## Zn5Se2Te3 in I-4m2
hybrid DFT (HSE06) results
calculated minimum direct band gap: 2.013 eV

## Ca2Ti2SnSiO10 in C2, +0.75% biaxial strain in the (010) plane
DSH results
calculated minimum direct band gap: 5.856 eV

## GaAl2N3 in P-3m1, sheared by +2.4% between the [0001] and [1-100] axes
DFT (PBEsol) results
calculated minimum direct band gap: 3.794 eV
observed: GaAl2N3 (alloy, P63mc): band gap 4.87 eV (film, optical transmittance and reflectance)

## Pt2Cl5F3 in Cm
PBE0 results
calculated minimum direct band gap: 2.719 eV

## MgSe in Pmmn
M06-SX results
calculated minimum direct band gap: 3.770 eV
observed: MgSe (zinc blende, F-43m): band gap 4.05 eV (300 K)

## SrO in P4_2/mnm, same cell size and shape as BaO
DD-RSH-CAM+SOC results
calculated minimum direct band gap: 5.122 eV
observed: unstrained SrO (NaCl type, Fm-3m): smallest direct gap 5.79 eV (single crystal, 2 K, direct gap at X point)

## RbHgScF6 in P312, +1.2% uniaxial strain along [11-20]
DFT (PBEsol) results
calculated minimum direct band gap: 3.387 eV

## Cd2Hg5Te7 in R3m
hybrid DFT (HSE06) results
calculated minimum direct band gap: 0.195 eV